First-principles data

PBEsol predicts that DyNi2Si2 (#139) has a density of 7.697 g/cm³, a mean distance to the nearest neighbour of 2.427 Å, a lattice constant a of 3.925 Å, a lattice constant c of 9.410 Å and a mean distance from the Ni site to its 4 nearest neighbours of 2.278 Å.
PBE gives InAlSb2 (#46) (remark: doubtful: it includes the strain energy of another functional's geometry) an energy relative to the F-43m order of -3.660 meV/atom.
PET-OMAD-S (machine-learned potential) predicts that In4GaAlN6 (#8) (-1% [001] uniaxial strain) has a volume of 14 Å³/atom.
PBE+D3(BJ) predicts that AlB7N8 (#35) has a volume of 9 Å³/atom.
r2SCAN gives Li2NiMn3O8 (#166) a magnetic moment of 0.0 μB/atom. Experimentally, LiNi0.5Mn1.5O4 (cation-ordered cubic spinel, P4332) has a saturation moment per atom of 0.4571 μB (powder, 2 K, VSM magnetization isotherm).
PBEsol predicts that Cd2STe (#166) has an elastic Debye temperature of 228.0 K.
r2SCAN gives BaAl4 (#139) (8 GPa) a volume of 21 Å³/atom.
LDA gives FeAl2F9 (#164) (+2% biaxial strain in (0001), no Poisson relaxation) a magnetic moment of 0.4 μB/atom.
PET-MAD-S 1.6 (machine-learned potential) predicts that SnSi2CGe2 (#8) ((001) in-plane biaxial strain of -1.2%) has an energy relative to the unstrained cell of 2.471 meV/atom and a mean in-plane stress, positive in tension of -1.854 GPa.
PET-MAD-S 1.6 (machine-learned potential) predicts that Sc2InAlN4 (#47) (5 GPa) has a volume of 11 Å³/atom.
PBEsol predicts that PtCo3SiGe3 (#6) (remark: doubtful) has a density of states within about 0.2 eV of the Fermi level of 0.447 states/eV per atom.
LDA gives TiSn3O6 (P4/mmm) a volume of 12 Å³/atom.
PBEsol gives In2GaAlS6 (R3) (R3 order with 62% unlike pairs) a density of 4.381 g/cm³, a mean distance to the nearest neighbour of 2.435 Å, a lattice constant a of 6.324 Å and a lattice constant c of 34.05 Å.
LDA gives a sheet of PbSn3O4 (-1.2% uniaxial strain along a shortest lattice vector) (remark: doubtful) an electron affinity of 2.4 eV.
WC predicts that PtPdZn2 (Pmmm) (-1% biaxial strain in the (001) plane) has a volume of 14 Å³/atom.
LDA gives AgCuIn2 (P3m1) a density of states within about 0.2 eV of the Fermi level of 0.357 states/eV per atom and a mean Fermi velocity of 9.024 10⁵ m/s.
PET-OMAD-S+D3(BJ) (machine-learned potential) predicts that NaLiSe (#216) ((001) in-plane biaxial strain of -0.75%) has a volume of 21 Å³/atom.
PBEsol+D3 gives an ultrathin sheet of Al4TeSe2S (uniaxial ΔL/L0 = +1% along the in-plane direction orthogonal to a shortest lattice vector) (remark: doubtful) an ionization potential of 5.3 eV.
LDA gives SrHfCu10 (#191) ((10-10) in-plane biaxial strain of +0.75%) an energy relative to the unstrained cell of 0.822 meV/atom and a mean in-plane stress, positive in tension of 1.486 GPa.
PBE gives PtCo3Si4 (#38) ((010) in-plane biaxial strain of +1.5%) a theoretical band gap of 0.0 eV.
LDA gives RbAu5 (#191) (with the lattice vectors of BaAu5) (remark: without LO-TO splitting) a highest zone-center phonon of 172 cm-1.
MACE-MPA-0 (machine-learned potential) predicts that FeIrNi2 (Pmm2) (+1.5% uniaxial strain along [010]) has a volume of 12 Å³/atom.
r2SCAN predicts that LiCrRu2 (#225) has a bulk modulus of 225 GPa.
WC predicts that Lu3ScN (#221) (1.5 GPa) has a theoretical band gap of 0.0 eV.
PBEsol gives Ti2SiGe3 (#21) ((001) in-plane biaxial strain of -1%) an energy relative to the unstrained cell of 2.858 meV/atom and a mean in-plane stress, positive in tension of -3.027 GPa.
PBEsol gives tetragonal tungsten silicide ((001) in-plane biaxial strain of -0.5%) a strain normal to the (001) plane of 0.190 %.
r2SCAN predicts that Na2Li2TeSe (#160) has a theoretical smallest direct gap of 2.697 eV.
PBE gives Hf3ZrO8 (#111) (-1% [001] uniaxial strain) a theoretical smallest direct gap of 4.483 eV.
r²SCAN+rVV10 gives W2SeTe3 (#156) a density of 9.440 g/cm³, a mean distance to the nearest neighbour of 2.663 Å, a lattice constant a of 3.476 Å, a lattice constant c of 13.95 Å and a mean distance from the W site to its 6 nearest neighbours of 2.676 Å.
PBEsol predicts that SnSi4C5 (#156) (+1% [0001] uniaxial strain) has a lattice constant a of 3.171 Å, a lattice constant c of 13.20 Å, a density of 4.205 g/cm³, a mean distance to the nearest neighbour of 1.913 Å, a shortest distance from C to its first shell of neighbours of 1.855 Å and a longest distance from C to its first shell of neighbours of 2.056 Å.
LDA predicts that stannite-type Cu2HgGeS4 (remark: doubtful: it includes the strain energy of another functional's geometry) has a formation energy of -0.4 eV/atom.
PBE+D3(BJ) predicts that WMo2VS8 (P3m1) has a formation energy of -1.0 eV/atom.